First-principles data

orthorhombic ScCuBaTe₃ [#63] by r2SCAN+rVV10 => density 6.00 g/cm³, energy above competing phases -28 meV/atom, cohesive energy 4.38 eV/atom
tetragonal Cu₂AgRbF₆ [#125] by DFT-r2SCAN => computed least direct gap 1.35 eV
hexagonal Pt₃Cr [#194] by DFT-r2SCAN => volume 15 Å³ per atom; vs lab value: Pt3Cr (Pm-3m): volume = 14.52 Å³/atom (diffraction)
orthorhombic In₂Lu₄O₉ [#25] by DFT-HSE06 => computed least direct gap 2.65 eV, density 8.54 g/cm³
hexagonal CrBa₃K₃As₄ [#186] by DFT-r2SCAN => largest atomic moment 3.02 μB, magnetisation 0.09 T, size of the spin polarisation at Fermi level 100 %, lead of parallel spins over the best other order 49 meV per magnetic atom
cubic Ru₃V₄Ge [#229], ISPIN = 1 by DFT-r2SCAN => computed band gap 0.0 eV
Ba2ZnBi2 [Ibam] by DFT-r2SCAN => formation energy -0.9 eV per atom
LiBaInAs2 [I-4m2] by r2SCAN+rVV10 => density 5.47 g/cm³, energy above competing phases -55 meV/atom, cohesive energy 3.50 eV/atom
rhombohedral BiPbAs₂ [#160] by DFT-r2SCAN => magnetic moment 0.0 μB per atom
orthorhombic Be₂IrOs₂Zr [#65] by DFT-r2SCAN => magnetic moment 0.0 μB per atom
Ba3OsN3 [P63/m] by DFT-r2SCAN => formation energy -0.7 eV per atom
CsNiI3 [P63/mmc] by r2SCAN+rVV10 => density 5.34 g/cm³, energy above competing phases 30 meV/atom, cohesive energy 2.90 eV/atom